Computed values

We ran PBE on BSi2V (R3m, no. 160) (8 GPa) and found that its volume is 11.9 Å³/atom.
When Li2ZrF6 (P-31m) is calculated with PBEsol (remark: without LO-TO splitting), the maximum zone-center phonon frequency (no LO-TO splitting) is 573 cm^-1.
When BaCaTi2O6 (Pmm2) is calculated with r²SCAN, the calculated lowest direct bandgap is 3.044 eV.
We ran PBEsol on GaInN2 (Cm, no. 8) (-1% strain applied along the [010] axis) and found that its strain-induced change in total energy is 0.849 meV per atom and its axial stress under uniaxial loading (tensile positive) is -2.047 GPa.
When a nanosheet of Bi2Br3I3 (in-plane uniaxial ε = +1.2%, ⊥ shortest lattice translation) is calculated with PBE (remark: doubtful), the CBM depth below vacuum is 4.09 eV.
When MoS9W2 (Cmmm, no. 65) (1.5 GPa) is calculated with GFN1-xTB (tight binding), the calculated VBM–CBM gap is 0.00 eV.
When AsFeNSb (R3m, no. 160) is calculated with LAK (remark: doubtful), the calculated VBM–CBM gap is 0.00 eV.
We ran PBEsol on InLaSTe (R3m, no. 160) and found that its volume is 31.4 Å³/atom.
We ran PBEsol on CaZnO2 (P3m1) (+2% biaxial strain in the (0001) plane) and found that its strain perpendicular to the (0001) plane is -1.510 %.
We ran PBEsol on BaCaNb2O6 (Fm-3m, no. 225) (at the lattice parameters of BaSrNb2O6) and found that its mean density of states in a window of roughly ±0.2 eV centred on EF is 0.255 states/eV per atom, its G_Hill is 82.76 GPa, its Young's modulus (Voigt–Reuss–Hill average) is 215.3 GPa, its stiffness matrix element C11 is 349.6 GPa, its stiffness matrix element C12 is 95.37 GPa and its stiffness matrix element C44 is 61.68 GPa.
We ran PBE+D4 on In2GaAlAs4 (Pmm2) (-2.4% biaxial strain in the (100) plane) and found that its strain-induced change in total energy is 11.65 meV per atom and its avg. in-plane stress (+ = tension) is -3.065 GPa.
We ran PBE on HgZn5S4Se2 (Cm) (+1% biaxial strain in the (001) plane) and found that its volume is 22.6 Å³/atom.
When manganese(II) bromide (C2/m, no. 12) (biaxial ε∥ = +0.8%, (001) plane) is calculated with LDA (remark: doubtful), the electron band mass is 2.01 mₑ.
We ran r²SCAN on Ga3P2Sb (I-4m2, no. 119) and found that its Debye characteristic temperature from elastic data is 364.9 K.
We ran PBE+D3(BJ) on GaS2Se2V (Pm, no. 6) and found that its shortest Ga nearest-neighbour distance is 2.407 Å and its largest Ga–ligand distance in the first coordination shell is 2.591 Å.
In the lab, TiGe2 (Fddd) shows a = 8.618, b = 5.037, c = 8.796 Å (powder XRD, on the paper's own axes) and a density of 6.69 g/cm³ (TiSi2 type, X-ray). We ran r²SCAN on C54 titanium digermanide (Fddd, no. 70) and found that its lattice constant a is 5.044 Å, its b-axis lattice constant is 8.623 Å, its unit-cell parameter c is 8.736 Å, its density ρ is 6.752 g/cm^3, its mean nearest-neighbour distance is 2.618 Å and its shortest Ge nearest-neighbour distance is 2.618 Å.
We ran MACE-MPA-0 (machine-learned potential) on CCrTe (Pmn21, no. 31) (remark: doubtful: it relaxed to a cell whose proportions differ from the given one's by over 8%) and found that its volume is 15.2 Å³/atom.
When CdGeO6V2 (R3, no. 146) is calculated with PBE, the formation energy per atom is -1.82 eV atom⁻¹.
When CaNSbZn2 (Pmmm, no. 47) is calculated with PBEsol, the wavenumber of the lowest-lying optical phonon at the Brillouin zone centre (negative if imaginary) is 64.77 cm^-1.
When NbW (R-3m, no. 166) is calculated with PBE, the volume is 17.5 Å³/atom.
We ran PBE on ScLiF4 (R-3m) and found that its formation energy per atom is -3.49 eV atom⁻¹.
We ran WC on Hf2TiN3 (P-3m1) (-4.5% biaxial strain in the (0001) plane) and found that its calculated VBM–CBM gap is 0.00 eV.
When In3Mg (P4/mmm, no. 123) (starting from the P4/mmm structure) is calculated with PBEsol (remark: doubtful), the Fermi velocity averaged over the Fermi surface is 9.126 10⁵ m/s.
When θ-TaN (P-6m2) is calculated with PBEsol (remark: without LO-TO splitting), the maximum zone-center phonon frequency (no LO-TO splitting) is 554 cm^-1.
When Cd2MgSe4Zn (Amm2, no. 38) (-1.2% strain applied along the [100] axis) is calculated with PBEsol, the calculated VBM–CBM gap is 0.93 eV.
We ran PBEsol on B3 magnesium oxide and found that its E − EWZ is 35.24 meV per atom.
When HfTiO4 (P21/m) (-2.4% biaxial strain in the (010) plane) is calculated with PBE, the electron band mass is 1.50 mₑ.
We ran SevenNet-l3i5+D3(BJ) (machine-learned potential) on LiNaS6Ta2 (R32, no. 155) and found that its formation energy per atom is -1.04 eV atom⁻¹.
We ran PBE+D3(BJ) on CuSbPBr (P3m1) and found that its formation energy per atom is -0.14 eV atom⁻¹.
When chromium disulfide (I-42d, no. 122) is calculated with rev-vdW-DF2, the density ρ is 3.023 g/cm^3, the mean nearest-neighbour distance is 2.172 Å, the lattice constant a is 5.101 Å, the unit-cell parameter c is 9.808 Å and the shortest interatomic distance involving Cr is 2.172 Å.
When AlMgO4Sc (R3m, no. 160) is calculated with MACE-MPA-0 (machine-learned potential), the volume is 11.1 Å³/atom.
We ran PBE+D3(BJ) on GaAlAsSb (R3m) and found that its formation energy per atom is -0.19 eV atom⁻¹.